Simulation summary

hexagonal ErCsO2 (space group P6_3/mmc) / G0W0@r2SCAN (remark: 4f levels left out) / least direct gap by G0W0 from r2SCAN 5.22 eV / excess of the least direct gap over the band gap by G0W0 from r2SCAN 0.31 eV
orthorhombic CaGe2O3 (space group Pnma), start: r²SCAN / G0W0@r2SCAN / least direct gap by G0W0 from r2SCAN 4.00 eV / excess of the least direct gap over the band gap by G0W0 from r2SCAN 0.22 eV
cubic Na2KSb (space group Fm-3m), start: r²SCAN / G0W0@r2SCAN / least direct gap by G0W0 from r2SCAN 2.03 eV / excess of the least direct gap over the band gap by G0W0 from r2SCAN 0.00 eV; vs experimental value: band gap 1.0 eV (cubic, AlCu2Mn type, p-type)
monoclinic NbInO4 (space group P2/c), start: r²SCAN / G0W0@r2SCAN / least direct gap by G0W0 from r2SCAN 5.28 eV / excess of the least direct gap over the band gap by G0W0 from r2SCAN 0.15 eV
tetragonal HgMgGe2P4 (space group I-4), start: r²SCAN / G0W0@r2SCAN / least direct gap by G0W0 from r2SCAN 1.81 eV / excess of the least direct gap over the band gap by G0W0 from r2SCAN 0.00 eV
tetragonal BaNaTeF (space group P4/nmm), start: r²SCAN / G0W0@r2SCAN / least direct gap by G0W0 from r2SCAN 4.48 eV / excess of the least direct gap over the band gap by G0W0 from r2SCAN 0.00 eV
orthorhombic Sb2SeS2 (space group Pnma), start: r²SCAN / G0W0@r2SCAN / least direct gap by G0W0 from r2SCAN 0.57 eV / excess of the least direct gap over the band gap by G0W0 from r2SCAN 0.22 eV; vs experimental value: Sb2SeS2 (alloy, Pnma): band gap 1.42 eV (film, optical transmission)
rhombohedral TaLiTeO6 (space group R3), start: r²SCAN / G0W0@r2SCAN / least direct gap by G0W0 from r2SCAN 5.18 eV / excess of the least direct gap over the band gap by G0W0 from r2SCAN 0.31 eV
orthorhombic Sr3As4 (space group Fdd2), start: r²SCAN / G0W0@r2SCAN / least direct gap by G0W0 from r2SCAN 1.66 eV / excess of the least direct gap over the band gap by G0W0 from r2SCAN 0.26 eV
SrTi2O5 (space group Pnma), start: r²SCAN / G0W0@r2SCAN / least direct gap by G0W0 from r2SCAN 5.31 eV / excess of the least direct gap over the band gap by G0W0 from r2SCAN 0.02 eV
rhombohedral Rb2BaC2O6 (space group R-3m), start: r²SCAN / G0W0@r2SCAN / least direct gap by G0W0 from r2SCAN 6.76 eV / excess of the least direct gap over the band gap by G0W0 from r2SCAN 0.00 eV